At the MACE-MPA-0 (machine-learned potential) level, AuAg2In (P-6m2) (remark: without LO-TO splitting) shows an ω_max(Γ) of 143 1/cm.
According to PBEsol0, RbLiPb2Cl6 (P4/mmm) (at 3 GPa) has a computed band gap of 3.35 eV.
At the r²SCAN level, La1 Li1 O7 Ta2 (I-4m2, No. 119) shows a volume of 13.5 Å3/atom.
At the r²SCAN level, K2NiF4-type Ca2SiO4 (-1% biaxial strain parallel to (110)) shows a volume of 10.5 Å3/atom. In experiments on unstrained Ca2SiO4 (P21/c), the volume is 12.32 Å³/atom (diffraction).
At the GGA-PBEsol level, Al1 Ga1 N1 Sb1 (P3m1, No. 156) shows a theoretical density of 5.359 g cm⁻³, a mean nearest-neighbour distance of 2.110 Å, a length of lattice vector a of 3.131 Å, a unit cell dimension c of 8.482 Å and an average nearest-neighbor distance at the 4-coordinate Sb site of 3.026 Å.
According to WC, O4 Ti1 V1 (I-4m2, No. 119) (F222 starting geometry) has a magnetic moment of 0.17 μB per atom.
At the r²SCAN level, Hg3BN3 (P4/mmm) shows a near-Fermi-level density of states (DOS, window half-width ≈ 0.2 eV) of 0.175 states/eV per atom.
According to DFT-LDA, Cd1 Se2 Zn1 (R3m, No. 160) (+1% biaxial strain parallel to (0001)) has a minimum optical phonon frequency ω_min at the Γ point (imaginary modes negative) of 41.71 1/cm.
At the PET-OMat-S (machine-learned potential) level, fct FePt shows a volume of 13.0 Å3/atom. As measured, it has a volume of 13.80 Å³/atom (diffraction).
According to PBE+D3, Sn3Ge3N8 (R3) (remark: doubtful) has an orientationally averaged effective hole mass (harmonic average) of 1.666 m_e.
At the HSE06@PBE level, WMoSe4 (P-3m1) (at 6 GPa) shows a computed band gap of 0.98 eV. In experiments on Mo0.5W0.5Se2 (monolayer, P63/mmc), the optical gap is 1.57 eV (monolayer, 300 K, photoluminescence).
According to PET-MAD-S 1.6 (machine-learned potential), Ba1 F1 Li1 Te1 (P4/nmm, No. 129) (-0.8% biaxial strain parallel to (110)) has a total energy per atom referenced to zero strain of 0.618 meV per atom and an average in-plane normal stress (+ tensile, − compressive) of -0.516 GPa.
According to GGA-PBEsol, anti-Ruddlesden–Popper Ca4As2O (uniaxial strain ε = -1% along [001]) has a length of lattice vector a of 4.517 Å, a unit cell dimension c of 15.12 Å, a theoretical density of 3.509 g cm⁻³, a mean nearest-neighbour distance of 2.537 Å, a min. O–1NN distance of 2.259 Å and a largest O–ligand distance in the first coordination shell of 2.259 Å. In the lab, unstrained Ca4As2O (I4/mmm) shows a = 4.537 Å.
At the DFT-LDA level, Al1 B1 P2 (Pmm2, No. 25) shows an orientationally averaged effective hole mass (harmonic average) of 0.480 m_e.
At the SevenNet-0 (machine-learned potential) level, Co3 Ni5 Sn4 Ti4 (P-43m, No. 215) shows a volume of 14.2 Å3/atom.
According to HSE06@PBE, S1 Se1 Si1 (P1, No. 1) has a computed minimum vertical band gap of 3.580 eV.
According to HSE03, Al1 As3 In3 P1 (P3m1, No. 156) has a computed minimum vertical band gap of 0.922 eV.
According to SevenNet-0 (machine-learned potential), TaNb3Co12 (Pmm2) (-3.6% uniaxial strain along [010]) has a total energy per atom referenced to zero strain of 7.190 meV per atom and a uniaxial stress (+ tensile, − compressive) of -5.744 GPa.
At the r2SCAN+D3(BJ) level, N4 Nb2 Ta1 Ti1 (P3m1, No. 156) (+3% biaxial strain parallel to (0001)) shows a near-Fermi-level density of states (DOS, window half-width ≈ 0.2 eV) of 0.318 states/eV per atom, a total energy per atom referenced to zero strain of 41.15 meV per atom and an average in-plane normal stress (+ tensile, − compressive) of 20.37 GPa.
At the PBE+D3 level, Ga2 S2 Te1 (I41md, No. 109) (4 GPa) shows a volume of 23.2 Å3/atom.
At the r²SCAN level, As5 In8 P3 (Amm2, No. 38) (ordering with Amm2 symmetry, 42% of pairs unlike) shows a length of lattice vector a of 4.265 Å, a b of 17.06 Å, a unit cell dimension c of 12.06 Å, a theoretical density of 5.246 g cm⁻³ and a mean nearest-neighbour distance of 2.592 Å.
According to PET-MAD-S 1.6+D3(BJ) (machine-learned potential), Al2 S1 Se1 (P-6m2, No. 187) (remark: without LO-TO splitting) has an ω_max(Γ) of 459 1/cm.
According to HSE06@PBE, Br2 Mg1 (Cmcm, No. 63) (in the MgCl2 lattice) has a computed minimum vertical band gap of 4.623 eV. When unstrained Br2 Mg1 (P-3m1) is measured, the band gap is 8.2 eV.
According to GGA-PBEsol, O1 S1 Sn1 (P4/nmm, No. 129) has a minimum optical phonon frequency ω_min at the Γ point (imaginary modes negative) of -69.94 1/cm.